First-principles data

Task: estimate the rigid-ion Morse (force field) result for ringwoodite (magnesium orthosilicate).
Answer: G$_{VRH}$ 98.74 GPa, E$_{Hill}$ 250.9 GPa, elastic stiffness constant C$_{11}$ 298.3 GPa, elastic stiffness constant C$_{12}$ 124.1 GPa, elastic stiffness constant C$_{44}$ 107.4 GPa and Hill-averaged Poisson ratio 0.271
In the lab, it shows a shear modulus of 119 GPa (ringwoodite), a C11 of 327 GPa (γ, ringwoodite, spinel, 298 K), a C12 of 112 GPa (single crystal, Brillouin scattering) and a C44 of 126 GPa (ringwoodite, single crystal, 298 K, adiabatic). In the lab, Mg2SiO4 (Pnma) shows a Young's modulus of 198 GPa (296 K, from the bulk modulus and Poisson's ratio measured by Chung). In the lab, Mg2SiO4 (forsterite, Pnma) shows a Poisson's ratio of 0.242.

Task: estimate the PBE result for a (010)-oriented WNb$_2$CN$_2$ surface (Amm2) (4.4 Å thin film) (remark: doubtful: it includes the strain energy of another functional's geometry).
Answer: surface formation energy 3.0 J/m^2

Q: What does PBE give for a neutral La-on-Ni antisite in La2NiZnO6 (R-3) (40-atom cell, from the pure elements) (remark: doubtful: it includes the strain energy of another functional's geometry)?
A: The defect formation energy is 0.8 eV.

Q: What does PET-OMAD-S (machine-learned potential) give for the (11-20) surface of WC-type MoN (P-6m2) (5.7 Å film)?
A: The surface formation energy is 2.0 J/m^2.

Task: estimate the PBEsol result for a neutral Ge vacancy (next to 6 Pd and 3 Ti) in TiPdGe (P31m) (27-atom cell, from the pure elements).
Answer: defect formation energy 1.6 eV

Q: What does SevenNet-l3i5+D3(BJ) (machine-learned potential) give for WMoSe3Te (C2/m)?
A: The G$_{VRH}$ is 20.53 GPa, the E$_{Hill}$ is 54.31 GPa and the Hill-averaged Poisson ratio is 0.323.

Task: estimate the LDA result for a (001) film of Li2AgSn2 (about 10 Å thick (on the ordered crystal's own axes)) (remark: doubtful).
Answer: mean density of states in a window of roughly ±0.2 eV centred on E$_F$ 0.512 states/eV per atom

Q: What does vdW-DF-C09 give for a 2D sheet of SnTaSe$_4$ (P2/m) (2 layers thick)?
A: The cleaving energy is 0.5 J/m^2.

Task: estimate the r2SCAN result for AuRbCl$_3$ (C2/m).
Answer: hole effective mass (harmonic mean over directions) 0.591 m₀

Q: What does LDA give for a (111)-oriented nickel disilicide surface (Fm$\bar{3}$m) (6.2 Å thin film)?
A: The mean NN distance is 2.294 Å, the separation of the film's two opposite outermost atomic planes is 4.372 Å and the shortest interatomic distance is 2.293 Å.

Task: estimate the PBEsol result for a (10$\bar{1}$0)-oriented wurtzite gallium phosphide surface (P6$_3$mc) (10.0 Å thin film).
Answer: conduction band minimum below the vacuum level 3.9 eV
In the lab, GaP (cubic, F-43m) shows an electron affinity of 3.8 eV.

Task: estimate the PBE result for a 2D sheet of SnHfSe$_2$S$_2$.
Answer: ΔE$_f$ -0.9 eV/atom

Task: estimate the HSE06 result for zirconia (P4$_2$/nmc).
Answer: calculated bandgap energy 5.7 eV
Experimentally, it has a band gap of 5.8 eV (tetragonal).

Task: estimate the PBE result for a (10$\bar{1}$0)-oriented SnLiNa$_2$ surface (P6$_3$/mmc) (13.0 Å thin film).
Answer: mean density of states in a window of roughly ±0.2 eV centred on E$_F$ 0.536 states/eV per atom

Q: What does SevenNet-0+D3(BJ) (machine-learned potential) give for AlSc$_3$Y$_2$N$_6$ (P3m1)?
A: The K$_0$ is 203 GPa.

Task: estimate the PBE result for a 2D sheet of La$_2$O$_2$Bi$_2$SeS$_3$.
Answer: hole effective mass (harmonic mean over directions) 0.156 m₀